r²SCAN predicts that Sr5Bi2OS (space group P4/mmm) has a formation enthalpy of -1.8 eV atom⁻¹.
EAM (force field) predicts that WCu3 (space group Fm-3m, cubic) (ε_biax = -1.2% in the (001) plane) has a volume per atom of 13 Å³/atom.
optB86b-vdW predicts that CrRuPd6 (space group P4/mmm, tetragonal) (remark: doubtful) has a net spin moment of 0.6 μB per atom.
HSE06+D3 predicts that C12H12N2Se2 (space group P-1, triclinic) has a volume per atom of 11 Å³/atom.
r²SCAN predicts that Ti4RuAl5 (space group P4/mmm, tetragonal) has a mass per unit volume of 4.535 g/cm^3, a mean NN distance of 2.736 Å, an a of 2.895 Å, a cell parameter along the c axis of 18.67 Å and a ⟨dNN⟩ (Ru site, 12-fold coordination) of 2.642 Å.
PBEsol predicts that Sc2NiCu2 (space group I4/mmm, tetragonal) has a formation enthalpy of -0.3 eV atom⁻¹.
EAM (force field) predicts that Fe5PtPd3Ni (space group P4mm, tetragonal) has a bulk modulus B of 174 GPa.
MACE-MPA-0 (machine-learned potential) predicts that Nb2Ag (space group I4/mmm) has a formation enthalpy of 0.1 eV atom⁻¹.
PBEsol0 predicts that Ba3IrO6 (space group C2/m) has a calculated bandgap of 2.3 eV.
LDA gives IrSn2 (space group Fm-3m) (-1.5% biaxial strain in the (110) plane) a D(E) averaged from about 0.2 eV below to about 0.2 eV above EF of 0.420 states/eV per atom, an avg. Fermi velocity vF of 7.554 10⁵ m/s, a strain energy of 4.851 meV/atom and an average of the two in-plane principal stresses (tension taken as positive) of -2.721 GPa.
HSE06 predicts that Ni12AlP3 (space group P4/mmm, tetragonal) (biaxially strained by +1.6% in the (100) plane, cell otherwise fixed) has a calculated bandgap of 0.0 eV.
HSE06 gives In2Al5Sb6As (space group R3m) a calculated bandgap of 0.6 eV.
MS1 predicts that LaIrSbO6 (space group P-31c, trigonal) (remark: doubtful: it includes the strain energy of another functional's geometry) has a formation enthalpy of -1.9 eV atom⁻¹.
r²SCAN+D3(BJ) gives Hf3Se4Te2 (space group C2/m, monoclinic) (P = 0.5 GPa) an a of 14.54 Å, a lattice parameter b of 3.812 Å, a cell parameter along the c axis of 9.075 Å, a mass per unit volume of 7.619 g/cm^3, a mean NN distance of 2.704 Å and a shortest Te–X distance (X in the first shell) of 2.869 Å.
When unstrained SiO2 (P3221) is measured, the volume is 12.56 Å³/atom (diffraction). non-SCC DFTB (tight binding) predicts that SiO2 (space group Ia-3d, cubic) (ε_biax = +0.75% in the (111) plane) has a volume per atom of 17 Å³/atom.
r²SCAN gives Na2GeSSe2 (space group Cmc21, orthorhombic) an optical absorption threshold at 10 per micron of 2.756 eV, a R(589 nm) of 16.54 %, an index of refraction at 589 nm of 2.371, an imaginary refractive index (589 nm) of 0.000, an index of refraction at 193 nm of 2.023 and an imaginary refractive index (193 nm) of 1.374.
HSE06 gives UCo5Si3 (space group P4/mmm, tetragonal) (ε_biax = +2.25% in the (001) plane) a net spin moment of 0.9 μB per atom.
PET-OMat-S (machine-learned potential) gives Cr4AlGa (space group P4/nmm) an elastic modulus C44 of 93.04 GPa, a polycrystalline Poisson's ratio ν (Hill average) of 0.166, an aggregate compressional wave velocity VP of 5.841 km/s, a transverse acoustic velocity vT in polycrystalline form of 3.697 km/s and a Debye temperature derived from elastic moduli of 519.4 K.
PET-OMat-S (machine-learned potential) predicts that ZrRh4Au4 (space group I4/mmm, tetragonal) has a minimum optical phonon frequency ω_min at the Γ point (imaginary modes negative) of 84.81 cm-1.
HSE06 gives BiS2 (space group C2/m, monoclinic) (P = 1 GPa) a volume per atom of 24 Å³/atom.
PBEsol0 predicts that Ag2HgSnSTe3 (space group Cm) (-1.6% biaxial strain in the (010) plane) (remark: doubtful) has a calculated bandgap of 0.8 eV.
HSE06 predicts that Sr2TiRuO6 (space group I4/mmm) has a calculated bandgap of 0.0 eV.
PBEsol predicts that ordered Rb1.5Na0.5S (space group P-4m2, tetragonal) (remark: without LO-TO splitting) has a top zone-centre optical mode of 186 cm-1.
MACE-MPA-0 (machine-learned potential) predicts that MoCuCo (space group P21/m, monoclinic) (remark: without LO-TO splitting) has a top zone-centre optical mode of 224 cm-1.